Computed values

CsRbSnF6 in P3m1, No. 156, +2% biaxial strain in the (10-10) plane by DFT-PBEsol -> c 5.007 Å, density ρ 4.505 g/cm3, ⟨dNN⟩ 2.217 Å, shortest center-to-vertex distance in the Sn coordination polyhedron 1.989 Å, longest Sn bond length in the first coordination shell 1.996 Å, out-of-plane strain normal to (10-10) -1.583 %
half-Heusler ScPtSb in F-43m, No. 216 by DFT-r2SCAN -> stiffness matrix element C44 68.53 GPa, ν (Hill average) 0.291, longitudinal acoustic velocity (polycrystalline average) 4.681 km/s, isotropic aggregate VS 2.542 km/s, elastic Debye temperature θD 304.2 K
wurtzite zinc(II) oxide, +1% uniaxial strain along [0001] by DFT-PBE -> E(ε) − E(0) 0.503 meV/atom, σ_uniaxial (tensile > 0) 1.439 GPa
Au2PtSnO4 in P-3m1, No. 164 by WC -> density of states within about 0.2 eV of the Fermi energy 0.344 states/eV per atom
Sc4InN5 in I4/mmm, +1.5% biaxial strain in the (001) plane, other dimensions held by DFT-PBEsol (remark: doubtful: the gap is so narrow that the bands may be inverted) -> direction-averaged hole mass mh (harmonic mean) 0.326 m_0
wurtzite gallium(III) nitride in P63mc, No. 186, at 10 GPa by DFT-PBEsol -> calculated minimum direct band gap 2.216 eV; vs measured: GaN (wurtzite, P63mc) at ambient pressure: band gap = 3.4 eV (at Γ)
NiCuAl in F-43m, No. 216, on the lattice of PtCuAl by DFT-PBE -> density of states within about 0.2 eV of the Fermi energy 0.537 states/eV per atom, ⟨vF⟩ 6.542 10⁵ m/s, maximum spin magnetic moment on a single atom 0.000 Bohr magnetons
Al4PAs2Sb in Pm, No. 6 by DFT-PBE -> formation energy per atom -0.4 eV per atom
Li2IrOsO6 in R-3, No. 148 by PET-OMat-S (machine-learned potential) -> lowest ω_opt(Γ) (< 0 if imaginary) 126.0 cm⁻¹
Ti2NbTa2C5 in R3m, No. 160 by DFT-PBEsol -> cell volume per atom 11 Å^3/atom
TaNbP2 in Pc, No. 7, -1.5% biaxial strain in the (001) plane by DFT-PBEsol -> unit-cell edge length a 4.617 Å, unit cell dimension b 4.618 Å, c 6.171 Å, density ρ 9.139 g/cm3, ⟨dNN⟩ 2.500 Å, shortest center-to-vertex distance in the P coordination polyhedron 2.499 Å
ZrTi3O8 in C222, No. 21 by DFT-PBE -> formation energy per atom -3.1 eV per atom
Co3Fe in Pm-3m, No. 221 by MACE-MPA-0 (machine-learned potential) -> shear modulus (VRH average) 47.12 GPa, E_Hill 127.7 GPa, stiffness matrix element C11 164.2 GPa, stiffness matrix element C12 137.6 GPa, stiffness matrix element C44 101.8 GPa, ν (Hill average) 0.355
PdPtTe2 in Pmmm, No. 47, +1.5% uniaxial strain along [001] by SCAN -> density of states within about 0.2 eV of the Fermi energy 0.201 states/eV per atom, ⟨vF⟩ 4.879 10⁵ m/s
2H-germanium, -2.25% uniaxial strain along [11-20], other dimensions held by PET-OMAD-S (machine-learned potential) (remark: without LO-TO splitting) -> highest optical phonon frequency at Γ 291 cm⁻¹; vs measured: unstrained Ge (4-layer polytype, P63/mmc): highest zone-centre phonon = 299 cm⁻¹ (powder, Raman)
TaReAl10 in P312, No. 149 by PET-OMat-S (machine-learned potential) -> shear modulus (VRH average) 89.49 GPa, E_Hill 214.8 GPa, stiffness matrix element C11 222.4 GPa, stiffness matrix element C12 54.86 GPa, stiffness matrix element C13 69.91 GPa, stiffness matrix element C33 244.2 GPa